Calculated properties

## CrCS in Pmn21, -0.8% biaxial strain in the (001) plane
MACE-MPA-0 (machine-learned potential) results
remark: doubtful: it relaxed to a cell whose proportions differ from the given one's by over 8%
energy relative to the unstrained cell: 0.687 meV/atom
mean in-plane stress, positive in tension: -1.166 GPa

## α-GeSe in Pnma
rev-vdW-DF2 results
hole mass (harmonic mean over directions): 0.358 m_e

## trigonal Cd₂SeTe in #156, -1.5% (112̄0) biaxial strain, out-of-plane dimension fixed
DFT (LDA) results
mean distance to the nearest neighbour: 2.627 Å
shortest distance from Te to its first shell of neighbours: 2.720 Å
longest distance from Te to its first shell of neighbours: 2.754 Å

## Re₂S₃Se, freestanding sheet
DFT (r2SCAN) results
density of states within about 0.2 eV of the Fermi level: 0.236 states/eV per atom

## Co4N in Pm-3m
DFT-PBE results
density of states within about 0.2 eV of the Fermi level: 1.349 states/eV per atom
spin polarisation near the Fermi level: -80.90 %
largest spin moment on one atom: 1.930 μB
experiment: Co4N (Pm-3m): ordered moment 1.75 μB (film, for Co, 17 K, polarised neutron reflectivity at 0.5 T)

## monoclinic Ca₃Ti₂SnO₉ in #8
MACE-MPA-0 (machine-learned potential) results
lowest optical phonon at the zone centre (negative if imaginary): -28.90 cm⁻¹

## Co3Mn in Pm-3m, +0.5% biaxial strain in the (001) plane
MACE-MPA-0 (machine-learned potential) results
volume: 11.3 Å³/atom

## C15 ZrZn₂
DFT (r2SCAN) results
lattice constant a: 7.345 Å
density: 7.442 g/cm³
mean distance to the nearest neighbour: 2.746 Å
shortest distance from Zn to its first shell of neighbours: 2.597 Å
longest distance from Zn to its first shell of neighbours: 2.597 Å
experiment: a = 7.394 Å (MgCu2 type (C15)), density 7.16 g/cm³ (cubic)

## monoclinic InAl₃NAs₃ in #8, +2% equibiaxial strain in (001)
CHGNet 0.3.0 (machine-learned potential) results
energy relative to the unstrained cell: 1.769 meV/atom
mean in-plane stress, positive in tension: 0.725 GPa

## Tl2CdSnTe4 in I-42m, +0.75% uniaxial strain along [110]
DFT-PBE results
hole mass (harmonic mean over directions): 0.453 m_e
energy relative to the unstrained cell: 0.127 meV/atom
uniaxial stress, positive in tension: 0.189 GPa

## tetragonal NaBiZr₂O₆ in #99
DFT-PBE results
mean electron mass: 1.02 m_e

## cubic WSe₃ in #221
RPBE results
density of states within about 0.2 eV of the Fermi level: 0.771 states/eV per atom
mean Fermi velocity: 5.206 10⁵ m/s
shear modulus (Hill average): 30.22 GPa
Young's modulus (Hill average): 79.27 GPa
elastic constant C11: 151.5 GPa
elastic constant C12: 29.42 GPa

## tetragonal HfTiS₄ in #115
DFT-PBE results
remark: doubtful: the gap is so narrow that the bands may be inverted
mean electron mass: 0.12 m_e

## trigonal PdAu₂Cu in #156, under an applied pressure of 8 GPa
revTPSS results
density of states within about 0.2 eV of the Fermi level: 0.398 states/eV per atom

## tetragonal ScAlN₂ in #123, +3% equibiaxial strain in (100)
PET-MAD-S 1.6+D3(BJ) (machine-learned potential) results
energy relative to the unstrained cell: 28.58 meV/atom
mean in-plane stress, positive in tension: 14.75 GPa

## monoclinic CsNa₇Fe₂O₆ in #12
PBE+U results
lattice constant a: 11.13 Å
lattice constant b: 4.430 Å
lattice constant c: 11.03 Å
β of the conventional cell: 90.30 °

## Pb4SnSe5 in R-3m, -0.5% biaxial strain in the (0001) plane
DFT-PBEsol results
calculated band gap: 0.00 eV

## orthorhombic ScB₇P₈ in #25
DFT (LDA) results
calculated band gap: 0.00 eV

## LaRh2InPb in I4mm
DFT-PBE results
calculated band gap: 0.00 eV

## GeSi3 in P3m1, -1.2% biaxial strain in the (0001) plane
PET-OMat-S (machine-learned potential) results
remark: without LO-TO splitting
top optical phonon: 496 cm-1
experiment: Si0.75Ge0.25 (diamond-type random alloy, Fd-3m): highest zone-centre phonon 502 cm⁻¹ (film, 300 K, Raman scattering)

## monoclinic W₃Mo₂N₅ in #8, +1% (100) biaxial strain, out-of-plane dimension fixed
DFT (r2SCAN) results
remark: doubtful
energy relative to the unstrained cell: 5.188 meV/atom

## monoclinic MgSnSi₂O₇ in #5
DFT-PBE results
lattice constant a: 6.552 Å
lattice constant b: 8.482 Å
lattice constant c: 4.731 Å
density: 4.043 g/cm³
mean distance to the nearest neighbour: 1.717 Å
β of the conventional cell: 103.5 °

## Ca2AuN in Fm-3m, at 10 GPa
AM05 results
remark: doubtful: the gap is so narrow that the bands may be inverted
hole mass (harmonic mean over directions): 0.218 m_e

## orthorhombic Mg₆Zn₂Te₇Se in #44, -2.25% (001) biaxial strain, out-of-plane dimension fixed
SevenNet-0 (machine-learned potential) results
energy relative to the unstrained cell: 6.236 meV/atom
mean in-plane stress, positive in tension: -2.689 GPa

## ZrTiN2 in R-3m, -2.4% biaxial strain in the (0001) plane
SevenNet-0 (machine-learned potential) results
energy relative to the unstrained cell: 12.76 meV/atom
mean in-plane stress, positive in tension: -8.014 GPa

## tetragonal MgB₂H₈ in #102, -1% equibiaxial strain in (100)
HSE06@PBE results
calculated band gap: 6.58 eV

## Ir2NiSi6 in I4/mmm
optB88-vdW results
volume: 15.2 Å³/atom

## orthorhombic Nb₂AsP in #44
DFT-PBE results
remark: without LO-TO splitting
top optical phonon: 366 cm-1

## rhombohedral ScGaO₃ in #161, -3% [0001] uniaxial strain, lateral dimensions fixed
GLLB-SC results
remark: doubtful
hole mass (harmonic mean over directions): 1.104 m_e

## trigonal MgCdPI in #156, -1% equibiaxial strain in (0001)
PBE+D3(BJ) results
remark: without LO-TO splitting
top optical phonon: 401 cm-1

## rutile SnO2 in P42/mnm
DFT (LDA) results
shear modulus (Hill average): 91.61 GPa
Young's modulus (Hill average): 239.6 GPa
elastic constant C11: 246.9 GPa
elastic constant C12: 180.2 GPa
elastic constant C13: 154.9 GPa
experiment: shear modulus 101.7 GPa, Young's modulus 233 GPa, C11 261.7 GPa (cassiterite (rutile structure), 298 K), C12 177.2 GPa (cassiterite (rutile structure), 298 K), C13 155.5 GPa (cassiterite (rutile structure), 298 K)

## orthorhombic Pt₂GeSi in #26, uniaxial [010] strain of -3%
PET-OMat-S (machine-learned potential) results
energy relative to the unstrained cell: 6.731 meV/atom
uniaxial stress, positive in tension: -4.414 GPa